Calculations on Sc3PtNi2 [P4/mmm] with DFT-r2SCAN yield a cell volume per atom of 16.3 Å^3/atom. Calculations on rhombohedral Hg3Sn2Se2Te3 [R3m] with PET-OMat-S (machine-learned potential) yield a cell volume per atom of 28.7 Å^3/atom. Calculations on hexagonal Cu2Nb [P6/mmm] with HISS+SOC yield a cell volume per atom of 13.6 Å^3/atom. Calculations on SrAl5 [F-43m] with DFT (LDA) yield a cell volume per atom of 20.0 Å^3/atom. With DFT-r2SCAN, we obtain for tetragonal PtSeO4 [I-4] a cell volume per atom of 13.5 Å^3/atom. Calculations on monoclinic Al2GaInP4 [Cm] (under biaxial strain of -3% in the (001) plane) with MS1 yield a cell volume per atom of 21.0 Å^3/atom. With rSCAN, we obtain for cubic GaCoRuTi [F-43m] (P = 8 GPa) a cell volume per atom of 12.5 Å^3/atom. Calculations on trigonal Ti2C [P-3m1] with DFT-r2SCAN yield a cell volume per atom of 13.3 Å^3/atom. Calculations on tetragonal Mg2SrH6 [P4/mmm] (P = 12 GPa) with MS2 yield a cell volume per atom of 10.4 Å^3/atom. Calculations on α-cristobalite SiO2 (uniaxial [001] strain of +3%) with DFT-r2SCAN yield a cell volume per atom of 14.9 Å^3/atom. In the lab, unstrained SiO2 (P41212) shows a volume of 14.11 Å³/atom (10 K, diffraction). Calculations on hexagonal ScTe [P63/mmc] with DFT-HSE06 yield a cell volume per atom of 25.0 Å^3/atom. As measured, it has a volume of 24.71 Å³/atom (293 K, diffraction). With rVV10, we obtain for orthorhombic O [Cmme] (remark: doubtful: it relaxed to a cell whose proportions differ from the given one's by over 8%) a cell volume per atom of 11.9 Å^3/atom. With DFT-r2SCAN, we obtain for trigonal Ca2SrTe3 [P-3m1] a cell volume per atom of 34.2 Å^3/atom. With r²SCAN+SOC, we obtain for orthorhombic Ru4SrBaP4 [Cmmm] a cell volume per atom of 19.3 Å^3/atom. With rev-vdW-DF2, we obtain for K2MgGeSe2S2 [C2] a cell volume per atom of 25.2 Å^3/atom. Calculations on NbNi5 [F-43m] (at 6 GPa) with OFR2 yield a cell volume per atom of 11.2 Å^3/atom.